Q: What does r2SCAN+rVV10 give for SnF3 (R-3c, #167)?
A: The net moment is 0.0 μB per atom.

Task: estimate the r2SCAN result for fluorite-type barium bromide.
Answer: density-of-states mass of the electrons 0.95 mₑ, density-of-states mass of the holes 3.76 mₑ, electrons' least distance to the next band, among the states near their edge 0.30 eV, electron mass in the lightest direction 0.65 mₑ, electron mass in the heaviest direction 0.65 mₑ and distance from the electrons' edge to the other spin's 0.00 eV

Task: estimate the r2SCANh result for Zn4HgSi5As10 (C2, #5).
Answer: volume 22 Å³ per atom

Q: What does r2SCAN+rVV10 give for RbSbS2 (C2/c, #15)?
A: The net moment is 0.0 μB per atom.

Task: estimate the r2SCAN result for KSbP2S6 (P21).
Answer: volume 26 Å³ per atom
In the lab, KSbP2S6 (P21) shows a volume of 24.63 Å³/atom (293 K, diffraction).

Task: estimate the r2SCAN0 result for LuPr2CsI2O12 (R-3, #148).
Answer: electronic permittivity 2.81, lowest optical vibration at Γ 36 cm⁻¹ and highest vibration at Γ, with the longitudinal shift 832 cm⁻¹

Task: estimate the r2SCAN result for AlPt3O6 (P21/m, #11).
Answer: energy of formation -1.2 eV per atom

Task: estimate the r2SCAN result for Re4Ta2TiHf (P4/mmm, #123).
Answer: shear modulus 122 GPa and Young's modulus 316 GPa